Simulation summary

## tin antimonide (P4/mmm), +1.5% uniaxial strain along [110], other dimensions held
PBE+D3(BJ) results
density of electronic states g(E) within roughly 0.2 eV on either side of the Fermi level: 0.551 states/eV per atom
uniaxial stress (+ tensile, − compressive): 1.287 GPa

## Co6GeSi5 (Pmm2)
PBE+D2 results
total magnetic moment per atom: 0.2 Bohr magnetons per atom

## germanium monoxide (Cmc21), at 2 GPa
GLLB-SC results
hole eff. mass (directional harmonic avg.): 1.214 m_0

## AgCuIn2 (Pmm2), at 8 GPa
LDA results
volume: 17 Å^3/atom

## VNbO4 (Cmmm), +1% biaxial strain in the (010) plane
PBEsol results
lattice parameter a: 6.634 angstrom
cell parameter along the b axis: 6.629 angstrom
cell length c: 2.984 angstrom
calculated density: 5.261 g/cm3
mean NN distance: 1.983 angstrom
shortest O–neighbor distance in the first coordination shell: 1.976 angstrom

## Ge9Si7 (Pm), +2.4% biaxial strain in the (100) plane, other dimensions held
AM05 results
remark: doubtful: the gap is so narrow that the bands may be crossed or inverted
calculated bandgap: 0.1 eV

## alpha2-trititanium aluminide, -1.5% biaxial strain in the (0001) plane
PBEsol results
lattice parameter a: 5.598 angstrom
cell length c: 4.641 angstrom
calculated density: 4.499 g/cm3
mean NN distance: 2.759 angstrom
shortest Ti–neighbor distance in the first coordination shell: 2.746 angstrom
largest Ti–ligand distance in the first coordination shell: 2.852 angstrom
experiment: unstrained Ti3Al (DO19, P63/mmc): a = 5.77, c = 4.62 Å; unstrained Ti3Al (P63/mmc): density 4.2 g/cm³

## Li2MnV3O8 (R3m), at 8 GPa
WC results
total magnetic moment per atom: 0.6 Bohr magnetons per atom

## Cs2CoAsI (Ima2)
PET-OMat-S (machine-learned potential) results
ΔHf: -0.4 eV/atom

## CuAg (Pm-3m)
PBEsol results
density of electronic states g(E) within roughly 0.2 eV on either side of the Fermi level: 0.285 states/eV per atom
mean Fermi speed: 12.57 10⁵ m/s
elastic stiffness constant C11: 140.0 GPa
elastic stiffness constant C12: 141.7 GPa
elastic stiffness constant C44: 83.81 GPa

## NaAgClI (R3m), at 2 GPa
PET-OMAD-S (machine-learned potential) results
volume: 24 Å^3/atom

## La2FeAlO6 (P4/mmm)
PBE results
ΔHf: -2.8 eV/atom

## RbZn4As3 (P4/mmm), +1.6% uniaxial strain along [110]
PBEsol+D3(BJ) results
volume: 21 Å^3/atom
experiment: unstrained RbZn4As3 (P4/mmm): volume 22.52 Å³/atom (200 K, diffraction)

## BiScO3 (Pmm2)
PBE results
volume: 15 Å^3/atom
experiment: BiScO3 (C2): volume 13.73 Å³/atom (diffraction)

## V2TaMoO8 (Cmmm)
PBE results
volume: 11 Å^3/atom

## 24R-silicon carbide, +0.75% biaxial strain in the (0001) plane
Tersoff (force field) results
E_strain: 2.122 meV/atom
average in-plane stress (tensile positive): 4.431 GPa

## vanadium disulfide (R-3m)
rev-vdW-DF2 results
calculated density: 3.717 g/cm3
mean NN distance: 2.342 angstrom
lattice parameter a: 3.157 angstrom
cell length c: 17.86 angstrom
average nearest-neighbor distance at the 6-coordinate V site: 2.342 angstrom

## AgCo3 (Pmmm)
PBEsol results
volume: 12 Å^3/atom

## Au3CuBi4 (P2/m)
PET-MAD-S 1.6 (machine-learned potential) results
volume: 25 Å^3/atom

## Na5PF2 (P4/mmm), at 12 GPa
r2SCAN+D3(BJ) results
remark: doubtful
density of electronic states g(E) within roughly 0.2 eV on either side of the Fermi level: 0.078 states/eV per atom

## L12 Ag3In
PBEsol results
lattice parameter a: 4.138 angstrom
calculated density: 10.27 g/cm3
mean NN distance: 2.926 angstrom
shortest Ag–neighbor distance in the first coordination shell: 2.926 angstrom
largest Ag–ligand distance in the first coordination shell: 2.926 angstrom
experiment: a = 4.144 Å (diffraction)

## CuAlAsBr (I212121)
PBE results
remark: doubtful
mean high-frequency relative permittivity: 7.523
n∞ (orientational average): 2.743

## magnesium iron hydride (Fm-3m)
PBE results
lattice parameter a: 6.399 angstrom
calculated density: 2.801 g/cm3
mean NN distance: 1.720 angstrom
experiment: a = 6.43 Å (diffraction), density 2.72 g/cm³

## LiBPbO4 (I-4)
PBE results
bulk modulus B: 72 GPa